First-principles data

* InGaNAs [R3m], -1% biaxial strain in the (0001) plane: LDA calculated Eg 0.0 eV
* Sc3AgGa5 [P-62m]: HSE06 calculated Eg 0.0 eV
* CuHg2BS4 [I-4]: PBEsol calculated Eg 0.3 eV
* Mo2PtNi [Pmm2]: PBEsol calculated Eg 0.0 eV
* BaCu2HfS4 [I222], +1.2% uniaxial deformation along [100]: DD-RSH-CAM calculated Eg 3.0 eV
* strontium zincate (SrZnO2) [P3121]: PBEsol calculated Eg 2.3 eV [measured: SrZnO2 (Pnma): band gap = 3.95 eV (nanostructure, optical absorption edge)]
* germanium(IV) sulfide (GeS2) [P3121], under biaxial strain of +0.75% in the (0001) plane: r²SCAN calculated Eg 2.3 eV [measured: unstrained GeS2 (amorphous): optical gap = 3.07 eV]
* β-hafnium nitride bromide: GW (G₀W₀@r²SCAN) calculated Eg 3.0 eV
* AlSnSbTe4 [R3m]: HSE06 calculated Eg 0.0 eV
* In6Te3Se2S [P1]: DD-r²SCANH calculated Eg 1.4 eV
* Sn3Cd2HgTe6 [P3m1]: HSE06 calculated Eg 0.7 eV
* GaAl2N3 [P63mc]: M06-SX calculated Eg 5.0 eV [measured: GaAl2N3 (alloy, P63mc): band gap = 4.87 eV (film, optical transmittance and reflectance)]
* Zr2TiIr2In3 [Amm2]: HSE03 calculated Eg 0.0 eV
* ScCu3Ga2O6 [P-3m1], with the lattice vectors of ScCu3In2O6: PBEsol calculated Eg 0.2 eV
* KSmSe2 [R-3m], external pressure of 1.5 GPa: SCAN+rVV10 calculated Eg 0.0 eV
* SrCa5Ga4As8 [C2]: r²SCAN+D3(BJ) calculated Eg 0.9 eV